## ZnCdSSe in I2₁2₁2₁, No. 24
PBE0 results
theoretical electronic band gap: 2.72 eV
lab value: Cd0.5Zn0.5S0.5Se0.5 (wurtzite, P63mc): band gap = 2.45 eV (film, 300 K, optical transmission)

## (100)-oriented InAg₃ surface in I4/mmm, No. 139, d_slab = 6.3 Å
DFT (PBE) results
theoretical electronic band gap: 0.00 eV

## M'-YTaO₄
HSEsol results
theoretical electronic band gap: 5.53 eV
lab value: band gap = 5.1 eV (powder, absorption edge and luminescence excitation)

## 1T-TiSe₂, atomically thin sheet, 3-layer slab
DFT (PBE) results
theoretical electronic band gap: 0.00 eV
lab value: TiSe2 (single layer, (1x1) normal phase, P-3m1): band gap = 0.1 eV (monolayer, film, 300 K, ARPES)

## 3R-WS₂ in R3m, No. 160, atomically thin sheet, thickness 1 layer
PBE0 results
theoretical electronic band gap: 2.98 eV
lab value: WS2 (3-layer polytype, R3m): optical gap = 1.7 eV (nanostructure, 2 layers, photoluminescence)

## ceria (CeO₂)
revPBE+D3(BJ) results
theoretical electronic band gap: 1.72 eV
lab value: band gap = 3.19 eV

## chalcopyrite MgSiAs₂ in I4̄2d, No. 122
revPBE+D3(BJ) results
theoretical electronic band gap: 1.37 eV
lab value: band gap = 1.83 eV

## (112̄0)-oriented Ga₃AlAs₄ surface in P3m1, No. 156, d_slab = 10.0 Å
DFT (r2SCAN) results
theoretical electronic band gap: 1.62 eV
lab value: Ga0.75Al0.25As (alloy, F-43m): band gap = 1.81 eV (film, 300 K, direct, reflectivity)

## chalcopyrite AgGaSe2 in I-42d, (110) surface, 8.4 Å film
PBE0@PBE results
theoretical electronic band gap: 3.09 eV
lab value: bulk AgGaSe2 (I-42d): band gap = 1.83 eV

## YRe₂SiC in Cmcm, No. 63
optB88-vdW results
theoretical electronic band gap: 0.00 eV

## InAl₃AsPSb₂ in Cm, No. 8
PBE+D3 results
theoretical electronic band gap: 0.76 eV

## CdSnAs2 in R-3m, (11-20) surface, 6.0 Å film
rSCAN results
theoretical electronic band gap: 0.00 eV
lab value: bulk CdSnAs2 (chalcopyrite, I-42d): band gap = 0.26 eV (0 K)

## NbGa₃ in I4/mmm, No. 139
optB86b-vdW results
theoretical electronic band gap: 0.00 eV

## HgCdSTe in R3m, No. 160
DFT (PBE) results
theoretical electronic band gap: 0.00 eV

## (010)-oriented Al₃InN₄ surface in Cm, No. 8, d_slab = 4.8 Å
hybrid DFT (HSE06) results
theoretical electronic band gap: 2.22 eV

## Ga5As4Sb in Cm
HSE06@PBE results
theoretical electronic band gap: 0.91 eV